Computed values

* tetragonal GdMnRuGe<sub>2</sub> (#119): SOGGA11 (remark: doubtful: it includes the strain energy of another functional's geometry) energy of formation -0.70 eV/atom
* tetragonal PbCdSn<sub>2</sub>Se<sub>4</sub> (#139): AM05 energy of formation -0.49 eV/atom
* rhombohedral SrBi<sub>2</sub>S<sub>4</sub> (#160): r²SCAN+rVV10 (remark: doubtful: it includes the strain energy of another functional's geometry) energy of formation -0.83 eV/atom
* rhombohedral CsSrCaO<sub>6</sub>Br (#146): r2SCAN (remark: doubtful: two programs disagree under PBEsol) energy of formation -1.41 eV/atom
* hexagonal Ti<sub>6</sub>Ge<sub>2</sub>Si (#189): HSE06 energy of formation -0.73 eV/atom
* orthorhombic NiCu<sub>3</sub> (#25): HSE06 (remark: doubtful: it includes the strain energy of another functional's geometry) energy of formation 0.08 eV/atom
* Cr2Ru (Fd-3m): PET-OMat-S (machine-learned potential) energy of formation 0.04 eV/atom
* orthorhombic Mg<sub>3</sub>Sn<sub>5</sub> (#47): r2SCAN energy of formation 0.01 eV/atom
* A15 niobium stannide (#223): r2SCAN energy of formation -0.22 eV/atom; vs experimental value: NbSn0.3333 (alloy, Pm-3n): formation enthalpy -21.59 kJ/mol, or -0.1678 eV/atom (298 K, Knudsen effusion mass spectrometry at high temperature)
* Ac2Sc4O8IBr (I4/mmm): MACE-MPA-0+D3(BJ) (machine-learned potential) energy of formation -3.20 eV/atom
* tetragonal Sc<sub>4</sub>As<sub>2</sub>PSe (#123): MS-PBEl energy of formation -1.55 eV/atom
* monoclinic CuIrBr<sub>6</sub> (#12): r²SCAN+D3(BJ) (remark: doubtful: it includes the strain energy of another functional's geometry) energy of formation -0.50 eV/atom
* rhombohedral FeIr<sub>4</sub>Si<sub>2</sub> (#166): OFR2 energy of formation -0.42 eV/atom
* trigonal PbAg<sub>2</sub>C<sub>2</sub>O<sub>6</sub> (#147): SCAN (remark: doubtful: it includes the strain energy of another functional's geometry) energy of formation -1.10 eV/atom
* monoclinic Ge<sub>3</sub>SnC<sub>4</sub> (#6): LDA (remark: doubtful: it includes the strain energy of another functional's geometry) energy of formation 0.88 eV/atom
* trigonal ZrPt<sub>2</sub>Se<sub>4</sub>Te<sub>2</sub> (#156): r²SCAN-L (remark: doubtful: it includes the strain energy of another functional's geometry) energy of formation -0.67 eV/atom